WMoS$_{2}$Se$_{2}$, free-standing 2D crystal, ε$_{biax}$ = +0.8% in plane / PBE+rVV10L / calculated band-gap energy 1.53 eV
ThPd$_{2}$Ge$_{2}$ (space group I4/mmm) / r²SCAN / cell volume per atom 18.9 Å³/atom
Cs2AgSbCl6 double perovskite (space group Fm-3m) / PBEsol+D3(BJ) / calculated lowest direct band-gap energy E$_{dir}$ 2.237 eV
HgZnS$_{2}$ (space group P3m1) / PBEsol / cell volume per atom 22.2 Å³/atom
TaNbSi2 (space group Immm) / PBEsol / near-Fermi-level density of states (DOS, window half-width ≈ 0.2 eV) 0.469 states/eV per atom / Fermi-surface average of v$_{F}$ 7.517 10⁵ m/s / Hill-averaged shear modulus G$_{H}$ 86.50 GPa / isotropic Young's modulus in the Voigt–Reuss–Hill (VRH) scheme 224.6 GPa / VRH Poisson's ratio 0.298 / polycrystalline longitudinal sound velocity 5.812 km s⁻¹
HfZrTiSe$_{6}$, free-standing 2D crystal / RPBE (remark: doubtful: the gap is so narrow that the bands may be crossed or inverted) / calculated band-gap energy 0.10 eV
MoReTe$_{4}$ (space group P$\bar{6}$m2), 6 GPa / rVV10 (remark: doubtful: the k-mesh, or the interpolation on it, may be too coarse) / density of states at the Fermi level 0.661 states/eV per atom
AgGaMnO$_{4}$ (space group Cmcm) / PBE+U / magnetization M 0.46 μ_B/atom
TiCoSi (space group Pnma) / WC / near-Fermi-level density of states (DOS, window half-width ≈ 0.4 eV) 0.795 states/eV per atom
TaPtS$_{3}$Se, free-standing 2D crystal, ε$_{biax}$ = +2% in plane / PBEsol / work function φ 4.99 eV
Ni3Sn4 (space group C2/m), +0.5% uniaxial strain along [010] / PET-MAD-S 1.6 (machine-learned potential) / strain energy 0.128 meV/atom / axial stress under uniaxial loading (tensile positive) 0.490 GPa
VSe$_{2}$, free-standing 2D crystal / PBEsol / a 3.269 angstrom / mean nearest-neighbour (NN) spacing 2.463 angstrom / geometric thickness (center to center of the outermost atoms) 3.165 angstrom
TiCoNiSi6 (space group P3m1), at 5 GPa / revPBE / near-Fermi-level density of states (DOS, window half-width ≈ 0.2 eV) 0.252 states/eV per atom
CSi$_{3}$ (space group P$\bar{4}$m2), 9 GPa / PET-OMAD-S (machine-learned potential) / minimum optical phonon frequency ω$_{min}$ at the Γ point (imaginary modes negative) 202.7 cm^-1
B$_{2}$NP (space group Cm) / GFN1-xTB (tight binding) / CBM effective mass 0.89 m_0
CaHfNi4Si4 (space group C2/m), -2% uniaxial strain along [100] / PET-OMat-S (machine-learned potential) / strain energy 2.959 meV/atom / axial stress under uniaxial loading (tensile positive) -3.257 GPa
w-BN (space group P63mc) / HSE06 / calculated band-gap energy 6.58 eV; vs experimental value: BN (phase not stated): band gap = 5.9 eV (298 K)
Fe$_{5}$CoNi$_{2}$B$_{8}$ (space group Pm) / MACE-MPA-0 (machine-learned potential) (remark: without LO-TO splitting) / highest optical phonon frequency at Γ 692 cm^-1
HfSnS$_{4}$ (space group P$\bar{3}$m1) / PBE+D3(BJ) / ΔH$_{f}$ -1.12 eV per atom
2H-CuAlO$_{2}$ (space group P6$_{3}$/mmc), -2% equibiaxial strain in (0001) / PBEsol (remark: doubtful) / direction-averaged in-plane stress σ$_{ip}$ (positive for tension) -7.585 GPa
MnFeCo$_{2}$Ni$_{4}$ (space group Pmm2) / PET-OMat-S (machine-learned potential) / ΔH$_{f}$ -0.05 eV per atom
Sn$_{2}$GeSi (space group Pmm2), -0.5% equibiaxial strain in (001) / r2SCAN+D3(BJ) / calculated band-gap energy 0.00 eV
LaNbO$_{4}$ (space group Cmmm), using the YNbO$_{4}$ cell parameters / LAK / calculated band-gap energy 2.54 eV; vs experimental value: unstrained LaNbO4 (monoclinic fergusonite, C2/c): band gap = 4.35 eV (powder, UV-vis diffuse reflectance)
cubic Sr$_{2}$ZnMoO$_{6}$ / CHGNet 0.3.0+D3(BJ) (machine-learned potential) / cell volume per atom 12.7 Å³/atom; vs experimental value: Sr2ZnMoO6 (I4/m): volume = 12.46 Å³/atom (diffraction)